DFT results

At the r²SCAN level, PbHgSTe [R3m] shows a calculated band gap of 0.34 eV.

According to HSE06, ordered In<sub>0.5</sub>Ga<sub>0.5</sub>S<sub>0.5</sub>Te<sub>0.25</sub>Se<sub>0.25</sub> [P3] has a calculated band gap of 0.74 eV.

According to PBEsol+U, Pb2MoO5 [C2/m] (+3% uniaxial strain along [100]) has a calculated band gap of 2.78 eV. In experiments on unstrained Pb2MoO5 (C2/m), the band gap is 4.25 eV (single crystal, optical absorption edge).

According to GFN1-xTB (tight binding), wurtzite BP [P6<sub>3</sub>mc] (+3% uniaxial strain along [11-20], other dimensions held) has a calculated band gap of 2.33 eV. Experiment gives unstrained BP (zincblende, F-43m) a band gap of 2.1 eV (300 K).

At the PBE level, ordered Mg<sub>0.5</sub>Zn<sub>0.5</sub>Te [R3m] shows a calculated band gap of 1.25 eV.

At the PBEsol level, Sr<sub>2</sub>ScNbO<sub>6</sub> (strontium scandium niobium oxide) [Amm2] (+3% biaxial strain in the (010) plane) shows a calculated band gap of 1.91 eV.

At the HSE06 level, HfZr<sub>2</sub>GeO<sub>8</sub> [Amm2] shows a calculated band gap of 4.18 eV.

According to rev-vdW-DF2, In<sub>3</sub>Ga<sub>3</sub>S<sub>2</sub>Se<sub>4</sub> [Cm] (-1% uniaxial strain along [100]) has a calculated band gap of 0.44 eV.

According to HSE06, gamma-CuI [F-43m] (started as zinc blende) has a calculated band gap of 2.70 eV. In experiments on it, the band gap is 3.1 eV (γ, direct).

According to GW (G₀W₀@PBE), CO2 [P6222] has a calculated band gap of 9.33 eV.

According to PBE, ordered In<sub>1.5</sub>Al<sub>0.5</sub>O<sub>3</sub> [R3] (-2% biaxial strain in the (10-10) plane) has a calculated band gap of 2.01 eV.

At the LDA level, intermetallic Ta<sub>3</sub>V [P2/m] (-0.8% biaxial strain in the (001) plane) shows a calculated band gap of 0.00 eV.